Calculated properties

trigonal K2BaMnV2O8 [#164], biaxially strained by -2% in the (11-20) plane by r2SCAN+SOC => largest spin moment on one atom 4.433 μB, largest orbital moment on one atom, in size 0.002 μB
Pb2SBr2 [R-3m] by DFT (LDA) => elastic constant C33 46.12 GPa, elastic constant C44 21.30 GPa, Poisson's ratio (Hill average) 0.299
2H-silicon carbide, wurtzite-type initial configuration by TPSS (remark: doubtful: it includes the strain energy of another functional's geometry) => energy relative to the P63mc structure 3.54 meV/atom
monoclinic Ag4Zn2TiGeS8 [#5] by DFT-r2SCAN => density 4.513 g/cm³, mean distance to the nearest neighbour 2.333 Å, lattice constant a 8.095 Å, lattice constant b 10.53 Å, lattice constant c 8.105 Å, β of the conventional cell 90.04 °
trigonal CsGeSbI6 [#163] by DFT-r2SCAN => energy of formation -0.82 eV per atom
tetragonal ScPb2TaO6 [#87] by DFT-HSE06 => calculated band gap 3.40 eV
rhombohedral ScInGaCrO6 [#146] by DFT-PBEsol => net moment 0.30 μB per atom
trigonal VCrGaC [#156], ordered, space group P3m1, 17% unlike pairs by DFT-r2SCAN => volume 11.4 Å³ per atom
rhombohedral Li5HF4 [#166], +4.5% biaxial (0001) strain at constant perpendicular cell length by mBJ => hole mass (harmonic mean over directions) 3.106 m_e
rhombohedral LaTi2FeO6 [#146] by LDA+U => density of states within about 0.2 eV of the Fermi level 0.629 states/eV per atom, spin polarisation near the Fermi level -63.95 %, largest spin moment on one atom 3.511 μB
triclinic C10H6Te2 [#2], biaxially strained by -1.2% in the (001) plane by rVV10 => hole mass (harmonic mean over directions) 1.383 m_e, energy relative to the unstrained cell 0.151 meV/atom, mean in-plane stress, positive in tension -0.382 GPa
CuV2Se6 [C2/m] by rev-vdW-DF2 => energy of formation -0.47 eV per atom
ZrSi3C2Ge2 [Cm], at 1.5 GPa by MACE-MPA-0 (machine-learned potential) => volume 14.8 Å³ per atom
C6H6AlIO2 [P-1], at 2 GPa by HSE06+D3 => calculated smallest direct gap 3.930 eV
MnFe5Cd4 [P4/mmm], on the lattice of MnFe5Ga4 by DFT-r2SCAN => density of states within about 0.2 eV of the Fermi level 0.488 states/eV per atom, spin polarisation near the Fermi level -29.13 %, largest spin moment on one atom 2.471 μB
hexagonal Mn3SnGe2 [#191] by DFT-HSE06 => calculated band gap 0.00 eV
orthorhombic Y2ScHf3Ir6 [#71] by DFT-HSE06 => volume 17.9 Å³ per atom
orthorhombic Co6CuAg [#25] by DFT-r2SCAN => lattice constant a 4.115 Å, lattice constant b 5.186 Å, lattice constant c 4.402 Å, density 9.281 g/cm³, mean distance to the nearest neighbour 2.455 Å, shortest distance from Co to its first shell of neighbours 2.393 Å
monoclinic K3BBi2 [#15] by DFT-PBEsol => mean electron mass 0.40 electron masses
hexagonal ZrAgGa [#189] by DFT-PBEsol => calculated band gap 0.00 eV
Hg2SO4 [P2/c], -2.4% uniaxial strain along [010], other dimensions held by rev-vdW-DF2 => calculated band gap 1.82 eV
Ag2Cu2AlInGa2Se4Te4 [C2], +2% biaxial strain in the (100) plane, other dimensions held by DFT-HSE06 => calculated band gap 1.10 eV
tetragonal TiAlTa2O8 [#82], at the lattice parameters of YAlTa2O8 by DFT-r2SCAN => net moment 0.08 μB per atom
TiRu4In [F-43m] by DFT-PBEsol => Poisson's ratio (Hill average) 0.381, longitudinal speed of sound in a polycrystal 5.508 km/s, transverse speed of sound in a polycrystal 2.415 km/s, elastic Debye temperature 326.6 K
SnGe9Si2 [P-4m2] by PET-OMAD-S (machine-learned potential) => volume 23.1 Å³ per atom
FeNi5 [Cmmm], +1.5% uniaxial strain along [001] by PET-OMat-S (machine-learned potential) => volume 11.0 Å³ per atom
monoclinic KGdSeS [#10] by DFT-PBEsol (remark: without LO-TO splitting) => top optical phonon 236 cm⁻¹
rhombohedral barium bismuthate [#148], ε_[0001] = -3%, uniaxial by DFT-r2SCAN => volume 16.4 Å³ per atom [lab value: unstrained BaBiO3 (R-3): volume 16.58 Å³/atom (diffraction)]
orthorhombic Cu2CdSiTe4 [#42] by PET-OMat-S+D3(BJ) (machine-learned potential) => volume 27.4 Å³ per atom
trigonal Ni2RhAl3 [#156] by AM05 => volume 13.0 Å³ per atom
tetragonal Mn2Pd3Al [#99], non-spin-polarized by MS-PBEl => density of states within about 0.4 eV of the Fermi level 1.237 states/eV per atom
orthorhombic LaAuO3 [#40], at the lattice parameters of LaCuO3 by HSE06+BSE (remark: doubtful) => binding energy of the lowest direct exciton 1.166 eV, energy of the lowest bright exciton 3.219 eV